First-principles data

MACE-MPA-0 (machine-learned potential) run on ScNb2Mn3 in P4/mmm, at 4 GPa finished: volume = 14.6 Å³/atom
r2SCAN meta-GGA run on ScAlGa in Cmcm, on the lattice of ScAlSi finished: e-ph coupling constant = 0.339, electron mean free path (EMFP) at 300 K = 7.309 nm
HSE06 hybrid DFT run on Ba5In in No. 123, biaxially strained by -1.2% in the (100) plane finished: lowest zone-center optical phonon frequency (negative if imaginary) = 21.91 1/cm
r2SCAN meta-GGA run on Ta4Nb5 in P-3m1 finished: heat of formation = 0.00 eV atom⁻¹
r2SCAN meta-GGA run on ordered Mg0.75Cd0.25O in No. 47, uniaxial ε_[100] = +1.5%, ε_⊥ = 0 finished: total (electronic + ionic) dielectric constant = 17.7
HSE06 hybrid DFT run on BeCdSn2As4 in No. 121 finished: heat of formation = -0.22 eV atom⁻¹
HSE06 hybrid DFT run on KLuTe2 in No. 166, in the KSmTe2 lattice finished: computed band gap = 2.34 eV
r2SCAN meta-GGA run on Ba4AsSe2I in P2/m finished: reciprocal of the direction-averaged inverse hole effective mass = 0.553 m_0
r2SCAN meta-GGA run on LaAuGa6 in P4/mmm finished: density of electronic states g(E) within roughly 0.2 eV on either side of the Fermi level = 0.256 states/eV per atom
DFT (PBEsol) run on K3BAsP in No. 9 finished: electron effective mass = 0.61 m_0
r2SCAN meta-GGA run on monoclinic nickel diphosphide, biaxially strained by -1.5% in the (010) plane finished: volume = 14.3 Å³/atom; vs experimental value: unstrained NiP2 (C2/c): volume 14.50 Å³/atom (diffraction)
DFT (PBEsol) run on CdIr2Sn2 in No. 164, biaxially strained by +1% in the (0001) plane finished: volume = 19.3 Å³/atom
DFT (PBEsol) run on W2SiC in Imm2 finished: aggregate shear-wave velocity V_S = 3.129 km/s, elastic-constant Debye temperature T_D = 446.1 K
OFR2 run on α-aluminium fluoride in No. 167 finished: heat of formation = -3.52 eV atom⁻¹; vs experimental value: formation enthalpy -1510 kJ/mol (trigonal, 298.15 K)
DFT (PBEsol) run on rock-salt barium telluride in No. 225 finished: K_0 = 32 GPa; vs experimental value: bulk modulus 34.1 GPa (298 K, isothermal)
r2SCAN meta-GGA run on BaCd2CuO4 in No. 38 finished: heat of formation = -1.30 eV atom⁻¹